DFT results

MACE-MPA-0 (machine-learned potential) predicts that indium replacing germanium in tetragonal MnGaGe [No. 129] (1 out of 8) has a substitution energy of 0.91 eV.
N12-SX predicts that the (010) surface of K2Li2HfSe4 [C2/m] (4.0 Å film) has an ionization potential (IP) of 5.18 eV.
SevenNet-l3i5 (machine-learned potential) gives tetragonal Mn$_{8}$Si [No. 139] a V/N of 11.0 Å³ per atom.
DD-RSH-CAM gives a neutral vacancy on the strontium sublattice (5-fold site) in monoclinic Sr$_{3}$In$_{2}$As$_{4}$ [No. 12] (27-atom simulation cell) a calculated largest E$_{g}$ near the Fermi energy of 0.559 eV and a calculated E$_{gap}$ (HOMO-LUMO) of 0.000 eV.
rVV10 predicts that chlorine replacing selenium (site 1 of 5) in trigonal Pt$_{4}$SSe$_{5}$Te$_{2}$ [No. 156] (1 out of 15) has a substitution energy of 0.04 eV.
HSE06 hybrid DFT gives the (100) surface of IrPt4Pd3 [I4/mmm] (7.8 Å film) a work function of 5.45 eV.
r²SCAN-L gives orthorhombic Sc$_{4}$S$_{3}$ [No. 65] a D(E) averaged from about 0.4 eV below to about 0.4 eV above E$_{F}$ of 0.574 states/eV per atom.
WC gives the (100) surface of KHS [Cmcm] (9.3 Å film) a conduction band minimum below the vacuum level of 1.38 eV.
DFT (PBEsol) predicts that trigonal MnFePdNi [No. 156] (remark: doubtful) has a ΔE$_{f}$ of 0.06 eV atom⁻¹.
HSE06 hybrid DFT predicts that Pb substituting for Ag in Ag3AuSe2 [R32] (1 in 12) has a calculated largest E$_{g}$ near the Fermi energy of 0.305 eV and a calculated E$_{gap}$ (HOMO-LUMO) of 0.000 eV. In experiments on undoped Ag3AuSe2 (I4132), the band gap is 0.9 eV (powder, diffuse reflectance).
DFT (PBEsol) predicts that aluminum replacing nickel (site 1 of 4) in tetragonal Fe$_{2}$PtNi$_{2}$ [No. 99] (25% Al substitution) has an a-axis lattice constant of 2.626 Å, a lattice parameter c of 17.42 Å, a mean dopant–neighbour distance over the 12 closest atoms of 2.565 Å and a relative variation of the volume per atom of 1.573 %.
SevenNet-0 (machine-learned potential) gives silicon replacing gallium (site 3 of 4) in rhombohedral Ga$_{4}$Al$_{3}$P$_{2}$As$_{5}$ [No. 160] (1 out of 12) a substitution energy of 0.62 eV.
HISS predicts that monoclinic LiPoO$_{2}$Br [No. 11] has a calculated minimum direct band gap of 4.964 eV.
r2SCAN meta-GGA predicts that lead replacing tin in orthorhombic Sc$_{5}$Ga$_{2}$Sn [No. 69] (1 out of 4) has a D(E) averaged from about 0.4 eV below to about 0.4 eV above E$_{F}$ of 0.932 states/eV per atom.
HSE06 hybrid DFT gives orthorhombic YInO$_{3}$ [No. 62] a calculated minimum direct band gap of 4.301 eV.
r2SCAN meta-GGA predicts that trigonal Rb$_{2}$LiTiCl$_{6}$(10-10) surface [No. 164] (film thickness 12.1 Å) has a conduction band minimum below the vacuum level of 3.34 eV.
DFT (PBEsol) predicts that a neutral vacancy on the aluminum sublattice (site 1 of 5) in triclinic Mo$_{2}$NiAl$_{9}$ [No. 1] (36-atom simulation cell) has a D(E) averaged from about 0.4 eV below to about 0.4 eV above E$_{F}$ of 0.500 states/eV per atom.
DFT (PBEsol) predicts that scandium replacing titanium in monoclinic TiGaF$_{5}$ [No. 15] (1 out of 4) has a net spin magnetization integrated over the cell of 1 μ_B.
OFR2 predicts that a neutral vacancy on the palladium sublattice (site 1 of 2) in hexagonal Pd$_{6}$InSb [No. 187] (24-atom simulation cell) has a D(E) averaged from about 0.4 eV below to about 0.4 eV above E$_{F}$ of 0.452 states/eV per atom.
DFT (PBEsol) predicts that gallium replacing boron (3-fold site) in hexagonal Ru$_{2}$B$_{3}$ [No. 194] (4.17% Ga substitution) has a D(E) averaged from about 0.4 eV below to about 0.4 eV above E$_{F}$ of 0.224 states/eV per atom.
DFT (PBEsol) gives the Pb_Cu defect in YCuW₂O₈ [P2/c] (1 in every 4 substituted) a net spin magnetization integrated over the cell of 1 μ_B and a largest local spin magnetic moment μ$_{spin}$ of 0.098 μ_B.
r2SCAN meta-GGA gives a neutral bismuth antisite on the zirconium site (4-fold site) in trigonal Zr$_{6}$SnBi$_{2}$ [No. 157] (27-atom simulation cell) an avg. 1NN radial relaxation around the defect (+ outward, − inward) of 0.152 Å and a largest displacement magnitude among host-lattice atoms of 0.172 Å.
r2SCAN meta-GGA predicts that indium replacing niobium in cubic NbO [No. 221] (1 out of 12) has a substitution energy of 2.83 eV.
HSE06 hybrid DFT gives rhombohedral PdNiF$_{2}$(11-20) surface [No. 166] (film thickness 7.1 Å) (remark: doubtful) a conduction band minimum below the vacuum level of 4.05 eV.
vdW-DF-C09 predicts that rhombohedral LaYAsSb [No. 160] has a D(E) averaged from about 0.4 eV below to about 0.4 eV above E$_{F}$ of 0.178 states/eV per atom.
DFT (PBEsol) predicts that tungsten replacing aluminum in zinc-blende AlSb (1 out of 27) (remark: doubtful: the moment doesn't fit the electron count, so bands are partly filled on this k-mesh) has a calculated largest E$_{g}$ near the Fermi energy of 0.267 eV and a calculated E$_{gap}$ (HOMO-LUMO) of 0.000 eV. Experimentally, undoped AlSb (sphalerite, F-43m) has a band gap of 1.6 eV (298 K).
N12-SX gives monoclinic ordered Sc$_{2}$S$_{2.5}$Se$_{0.5}$(010) surface [No. 12] (film thickness 5.5 Å) a conduction band minimum below the vacuum level of 4.09 eV.
PET-OMat-S (machine-learned potential) predicts that monoclinic La$_{2}$PdIn$_{2}$(010) surface [No. 12] (film thickness 4.0 Å) has a surface energy γ of 0.82 J m⁻².
r2SCAN meta-GGA gives a neutral phosphorus antisite on the antimony site in tetragonal Ca$_{2}$Sc$_{2}$Sb$_{2}$P [No. 139] (35-atom simulation cell) an avg. 1NN radial relaxation around the defect (+ outward, − inward) of -0.071 Å and a largest displacement magnitude among host-lattice atoms of 0.444 Å.
HSE06 hybrid DFT gives a neutral vacancy on the zinc sublattice (site 1 of 5) in trigonal RhZn$_{15}$ [No. 149] (48-atom simulation cell, Rh-rich chemical potentials) (remark: doubtful: it includes the strain energy of another functional's geometry) a formation energy of 0.12 eV.
DFT-LDA gives tetragonal ordered PbSe$_{0.8}$Te$_{0.2}$ [No. 139] a calculated largest E$_{g}$ near the Fermi energy of 0.290 eV and a calculated E$_{gap}$ (HOMO-LUMO) of 0.290 eV.
DFT (PBEsol) predicts that a thin (001)-oriented layer of Ir$_{6}$NiGa$_{5}$ (~13 Å thick ({110} of the parent cubic lattice), outermost Ga replaced by In) has a magnetization M of 0.06 μ_B/atom.